| formula | symmetry | case | functional | remark | result | experiment |
|---|---|---|---|---|---|---|
| MnFeNi | Cm | uniaxial strain ∥ [010]: +0.75% | MEAM (force field) | - | strain energy 0.311 meV/atom; uniaxial stress σ (positive in tension) 1.160 GPa | - |
| WMoS2Se2 | P-6m2 | +2.4% biaxial strain in the (0001) plane | mBJ | doubtful: the gap is so narrow that the bands may be crossed or inverted | computed bandgap 0.09 eV | WMoS2Se2 (alloy, P63/mmc): optical gap = 1.74 eV (nanostructure, UV-Vis absorbance) |
| rock-salt YSb | Fm-3m | in the YBi lattice | DFT (PBE) | - | bulk modulus K 47 GPa | unstrained YSb (NaCl type, Fm-3m): bulk modulus = 66 GPa |
| Y2ScGaN4 | R3m | on the lattice of Y2ScInN4 | RPBE | - | computed bandgap 0.76 eV | - |
| SrPbGeO4 | P212121 | - | PET-MAD-S 1.6 (machine-learned potential) | - | volume 15.7 Å3/atom | - |
| GeS | - | sheet, -3% biaxial strain in its plane | DFT (PBEsol) | - | computed min. direct gap 1.641 eV | - |
| InS | C2/m | -0.5% isotropic strain within the (001) plane | r2SCAN+rVV10 | - | min. optical phonon freq. at Γ (imag. as negative) 65.00 1/cm | - |
| Sr2ZrNbO6 | P4/mmm | - | SevenNet-l3i5 (machine-learned potential) | - | volume 14.2 Å3/atom | - |